{"compound": "SiO2", "system": "thin (001)-oriented layer, about 9 Å thick, with Se for the outermost O", "method": "HSE06@PBE", "ionisation energy [eV]": 7.21}
{"compound": "Al2TaVO8", "space_group": "Cm, no. 8", "method": "DFT-r2SCAN", "computed maximum gap around the Fermi energy [eV]": 2.549, "computed energy separation between the highest filled and lowest empty states [eV]": 2.549}
{"compound": "VNiP", "space_group": "F-43m, no. 216", "system": "(110) slab, 9.5 Å film", "method": "DFT-PBEsol", "computed energy gap [eV]": 0.00}
{"compound": "ferroelectric orthorhombic HfO2", "system": "(100) slab, 10.4 Å film", "method": "DFT-PBEsol", "surface energy σ [J/m^2]": 1.66}
{"compound": "YScN2", "space_group": "P4/mmm, no. 123", "system": "(110) slab, 9.4 Å film", "method": "AM05", "workfunction [eV]": 2.79}
{"compound": "Sb2S3", "space_group": "Pnma, no. 62", "system": "atomically thin sheet, 2 layers", "experiment": "bulk Sb2S3 (orthorhombic, Pnma): band gap 1.72 eV (298 K, direct)", "method": "PBE0@PBE", "computed energy gap [eV]": 2.42}
{"compound": "KMo2AgC2", "space_group": "P-6m2, no. 187", "system": "neutral silver-on-carbon antisite (AgC), 24-atom cell, from the pure elements", "method": "DFT-PBEsol", "formation enthalpy [eV]": 2.70}
{"compound": "NbSb2", "space_group": "C2/m, no. 12", "experiment": "volume 22.25 Å³/atom (130 K, diffraction)", "method": "DFT-PBEsol", "atomic volume [Å3/atom]": 22.2}
{"compound": "TiNiSi2", "space_group": "Pmmm", "system": "V substituting for Ti, 1 in 8", "method": "DFT-r2SCAN", "density of states within about 0.4 eV of the Fermi energy [states/eV per atom]": 0.487}
{"compound": "CsOs2O6", "space_group": "I41/amd", "system": "neutral Cs vacancy, 36-atom cell", "method": "DFT-PBE", "remark": "doubtful: the average over energy may be far from the value at the Fermi level itself, and can even change the other way", "density of states within about 0.4 eV of the Fermi energy [states/eV per atom]": 0.607}
{"compound": "ZrBr3", "space_group": "P63/mcm", "method": "optB88-vdW", "remark": "doubtful", "density of states within about 0.4 eV of the Fermi energy [states/eV per atom]": 0.290}
{"compound": "ordered Sn0.5Ge0.5", "space_group": "Pmm2, no. 25", "system": "(100) slab, 15.3 Å film, hydrogen-capped", "method": "DFT-PBE", "workfunction [eV]": 4.40}
{"compound": "Heusler Ni2MnSn", "space_group": "Fm-3m, no. 225", "system": "(110) slab, 8.6 Å film", "method": "RPBE", "total magnetic moment per atom [Bohr magnetons per atom]": 1.11}
{"compound": "NiGa2S4", "space_group": "P-3m1, no. 164", "system": "atomically thin sheet, 1 layer", "method": "r2SCAN+D3(BJ)", "remark": "not the ground state", "⟨dNN⟩ [Å]": 2.259, "geometric thickness (center to center of the outermost atoms) [Å]": 8.833, "unit cell dimension a [Å]": 3.608}
{"compound": "Ti3AlN4", "space_group": "P3m1, no. 156", "system": "neutral interstitial lithium (Li(i)), 32-atom cell, from the pure elements", "method": "DFT-PBE", "remark": "doubtful: it includes the strain energy of another functional's geometry", "formation enthalpy [eV]": 1.43}
{"compound": "GaAl2As2Sb", "space_group": "Cm, no. 8", "system": "(010) slab, 6.3 Å film", "method": "PET-OMAD-S (machine-learned potential)", "surface energy σ [J/m^2]": 0.67}
{"compound": "ordered Hf0.5Zr0.5O2", "space_group": "I4_1/a, no. 88", "method": "HSE06@PBE", "computed energy gap [eV]": 6.28}
{"compound": "VC", "space_group": "Immm", "experiment": "VC (Fm-3m): volume 9.14 Å³/atom (diffraction)", "method": "DFT-PBEsol", "atomic volume [Å3/atom]": 8.7}
{"compound": "NbTi3Si2Ge2", "space_group": "Pmmm, no. 47", "method": "DFT-PBEsol", "E_f [eV per atom]": -0.52}
{"compound": "Hf2Nb3WN6", "space_group": "P3m1, no. 156", "system": "substitutional zirconium impurity at the tungsten site (ZrW), 1 in 4", "method": "DFT-PBE", "unit cell dimension a [Å]": 3.020, "c [Å]": 16.76, "average bond length at the dopant site (6 nearest neighbors) [Å]": 2.262, "ΔV_atom/V_atom [%]": 0.566}
{"compound": "FeCo2", "space_group": "P-6m2, no. 187", "system": "(11-20) slab, 7.3 Å film", "method": "DFT-r2SCAN", "remark": "doubtful: it includes the strain energy of another functional's geometry", "surface energy σ [J/m^2]": 1.77}
{"compound": "TiO2", "space_group": "I4/mmm", "system": "Cl substituting for O (2-fold site), 4.17% Cl", "experiment": "undoped TiO2 (anatase, I41/amd): band gap 3.2 eV (bulk value)", "method": "DFT (LDA)", "computed maximum gap around the Fermi energy [eV]": 1.383, "computed energy separation between the highest filled and lowest empty states [eV]": 0.000}
{"compound": "K2TaNbO6", "space_group": "Fm-3m", "experiment": "KTa0.5Nb0.5O3 (alloy): band gap 3.6 eV", "method": "B3LYP", "computed energy gap [eV]": 3.42}
{"compound": "Bi2S3", "space_group": "R-3m, no. 166", "experiment": "Bi2S3 (Pnma): volume 25.35 Å³/atom (diffraction)", "method": "DFT (LDA)", "atomic volume [Å3/atom]": 24.4}